| compound | space group | system | theory | computed band gap [eV] | experiment |
|---|---|---|---|---|---|
| CdPb2SnTe4 | R3m | ε_[0001] = +1%, uniaxial | HISS | 0.72 | - |
| As3In5P2 | C2 | - | M06-SX | 0.84 | As3In5P2 (alloy, F-43m): band gap = 0.79 eV (film, 77 K, photoluminescence) |
| ZrS2 (zirconium disulphide) | Fd-3m | - | r²SCAN | 0.79 | ZrS2 (phase not stated): band gap = 1.68 eV (single crystal, 298 K, indirect, E perpendicular to c, optical transmission) |
| Ga2B4As3Sb3 | P3m1 | - | r2SCAN+D3(BJ) | 0.41 | - |
| MgZr3P | Pm-3m | - | PBEsol+SOC | 0.00 | - |
| Al2N5Sc3 | I4/mmm | - | HSE06 | 1.32 | - |
| Au2CaPt | P4/mmm | - | HSE06 | 0.00 | - |
| Ag2CdGeS2Te2 | Fmm2 | - | HSE06 | 0.51 | - |
| AlGaHf | Imma | - | HSE06 | 0.00 | - |
| K2NiF6 (dipotassium hexafluoronickelate) | Fm-3m | - | HSE06 | 4.35 | - |
| inverse Heusler FeGaMn2 | F-43m | (001) plane strained biaxially by -3% | revTPSS | 0.00 | - |
| SnMg3O4 | P-4m2 | - | HSEsol+SOC | 0.38 | - |
| C3Sn5 | I-42m | - | PBEsol+D3(BJ) | 0.00 | - |
| CRuZr | P-62m | - | HSE06 | 0.00 | - |
| Sn5S2Se2Te | R3m | - | optB88-vdW | 0.29 | - |
| Hf3SnO8 | I-42m | +1.2% biaxial strain in the (001) plane | DD-RSH-CAM | 6.54 | - |